DFT results

With DFT-HSE06, we obtain for Nb2Cu3O8 (space group P-1, no. 2) (remark: not the ground state) an average volume per atom of 11.6 Å3/atom.

With DFT-HSE06, we obtain for Al2GaInN3Sb (space group Pm, no. 6) an average volume per atom of 16.9 Å3/atom.

With vdW-DF-cx, we obtain for RbLi2SbBr6 (space group R-3) (+0.8% biaxial strain in the (0001) plane) an average volume per atom of 32.6 Å3/atom.

Calculations on HfBa2S4 (space group I4/mmm, no. 139) with DFT (LDA) yield an average volume per atom of 26.1 Å3/atom.

With SCAN+rVV10, we obtain for KAs4O6I (space group P6/mmm) an average volume per atom of 18.2 Å3/atom. Experiment gives it a volume of 18.35 Å³/atom (diffraction).

Calculations on TaYC2 (space group R-3m, no. 166) with r2SCAN+SOC yield an average volume per atom of 13.1 Å3/atom.

Calculations on Ru6Zn4SiGe (space group C2/m) with r2SCAN+SOC yield an average volume per atom of 13.2 Å3/atom.

With DFT-PBEsol, we obtain for Ti3CN2 (space group P-3m1, no. 164) an average volume per atom of 9.5 Å3/atom.